How well do first-principles methods describe Co3In2S2 (R-3m)?

Lattice constant c: measured: 13.652 Å (298 K, neutron powder diffraction) | calculated: GGA-PBEsol 13.38 Å
Volume: measured: 15.93 Å³/atom (diffraction) | calculated: GGA-PBEsol 15.14 Å³/atom; PET-OMat-S (machine-learned potential) 15.88 Å³/atom; BLYP 17.34 Å³/atom; r²SCAN 15.88 Å³/atom; SevenNet-0 (machine-learned potential) 15.98 Å³/atom; GGA-PBE 15.98 Å³/atom
Band gap: measured: 0 eV (a metal, no gap) | calculated: rSCAN 0.00 eV; GGA-PBEsol 0.00 eV; DFT-LDA 0.00 eV; RPBE 0.00 eV; BLYP 0.00 eV; r²SCAN 0.00 eV; GGA-PBE 0.00 eV
Lattice constant a: measured: 5.317 Å (powder XRD); 5.32 Å (single crystal, single-crystal XRD) | calculated: GGA-PBEsol 5.237 Å